Sr2MgWO6 (space group Fm-3m) by an optimally tuned hybrid with spin-orbit coupling => computed band gap 5.06 eV; vs experiment: Sr2MgWO6 (I4/m): optical gap = 3.6 eV (at room temperature, from the onset of optical absorption)